Task: estimate the PBE+D3 result for blue gold (AuIn2) (+0.8% isotropic strain within the (001) plane).
Answer: density of states within about 0.2 eV of the Fermi level 0.349 states/eV per atom, mean Fermi velocity 11.50 10⁵ m/s, energy relative to the unstrained cell 0.224 meV/atom and mean in-plane stress, positive in tension 0.445 GPa

Task: estimate the DFT-PBEsol result for rutile GeO2 (relaxed from the Pnnm structure).
Answer: calculated smallest direct gap 1.575 eV
Experiment gives GeO2 (P42/mnm) a band gap of 4.68 eV (rutile, 10 K, optical absorption).

Q: What does DFT (LDA) give for B2 CaTl (remark: without LO-TO splitting)?
A: The top optical phonon is 141 cm-1.

Q: What does DFT-PBEsol give for CuAu-ordered Ga0.5Al0.5N (P-4m2) (+0.5% isotropic strain within the (001) plane)?
A: The shear modulus (Hill average) is 111.0 GPa, the Young's modulus (Hill average) is 279.2 GPa, the elastic constant C11 is 377.4 GPa, the elastic constant C12 is 52.11 GPa and the elastic constant C13 is 151.7 GPa.